Computed values

Formula & Space group & Case & Theory & Result & experiment \\
\hline
titanium digermanide (TiGe$_2$) & #139 & - & hybrid DFT (HSE06) & atomic volume 16 Å3/atom & TiGe2 (Fddd): volume = 15.97 Å³/atom (diffraction) \\
La$_3$S$_6$Y & #156 & - & DFT (PBEsol) & lowest zone-center optical phonon frequency (negative if imaginary) 58.64 cm⁻¹; ε$_∞$ (isotropic average) 7.409; long-wavelength refractive index n$_∞$ averaged over polarisation directions 2.722; optical anisotropy Δn (n$_e$ − n$_o$) -0.025 & - \\
KO$_4$Se & #2 & - & DFT (PBEsol) & θ$_D$^el 221.1 K & - \\
Br$_4$Rb$_2$Te & #139 & - & DFT (PBEsol) & lowest zone-center optical phonon frequency (negative if imaginary) 25.01 cm⁻¹; ε$_∞$ (isotropic average) 3.500; long-wavelength refractive index n$_∞$ averaged over polarisation directions 1.871 & - \\
Ca$_3$Hg$_2$P$_4$ & #12 & - & hybrid DFT (HSE06) & lowest zone-center optical phonon frequency (negative if imaginary) 52.71 cm⁻¹ & - \\
V2Sn & I4/mmm & - & DFT (PBEsol) & density of states within about 0.2 eV of the Fermi energy 0.671 states/eV per atom; avg. Fermi velocity v$_F$ 3.285 10⁵ m/s & - \\
As$_2$HgSn & #122 & - & MACE-MPA-0 (machine-learned potential) & atomic volume 30 Å3/atom & - \\
ordered AuInTe$_{1.5}$Se$_{0.5}$ & #1 & - & DFT (PBEsol) & atomic volume 29 Å3/atom & - \\
ordered SnSe$_{0.5}$Te$_{0.5}$ & #59 & - & hybrid DFT (HSE06) & density of states within about 0.2 eV of the Fermi energy 0.092 states/eV per atom & - \\
thortveitite-type In2Ge2O7 & C2/m & +1.5% biaxial strain in the (001) plane & DFT (r2SCAN) & computed minimum vertical band gap 2.609 eV & unstrained In2Ge2O7 (C2/m): band gap = 4.43 eV \\
wurtzite cadmium(II) selenide & - & under uniaxial strain of +0.75% in the [11$\bar{2}$0] direction & DFT (LDA) & atomic volume 28 Å3/atom & unstrained CdSe (P63mc): volume = 28.05 Å³/atom (diffraction) \\
Hf$_2$PtS$_2$Se$_2$Te$_2$ & #8 & - & HSE06+D3(BJ) & computed band gap 0.6 eV & - \\
LiLuS$_2$ & #141 & - & DFT (r2SCAN) & unit-cell parameter a 5.318 Å; c-axis length 10.99 Å; volumetric mass density 5.256 g/cm^3; mean nearest-neighbor separation 2.661 Å; Lu–neighbour distance averaged over the 6 closest atoms 2.661 Å & - \\
MoS$_5$SeTi$_2$ & #8 & - & SCAN+rVV10 & formation energy per atom -1.2 eV per atom & - \\
La$_3$Rh$_4$Y & #8 & - & HSE12+SOC & computed band gap 0.0 eV & - \\
B2 RuAl & Pm-3m & -0.5% biaxial strain in the (110) plane & DFT (PBEsol) & density of states within about 0.2 eV of the Fermi energy 0.771 states/eV per atom; avg. Fermi velocity v$_F$ 5.709 10⁵ m/s; directionally averaged bare plasma frequency 7.908 eV; direction-averaged ρλ 5.516 10⁻¹⁶ Ω m²; strain energy per atom 0.874 meV atom⁻¹; mean biaxial stress (tension positive) -2.191 GPa & - \\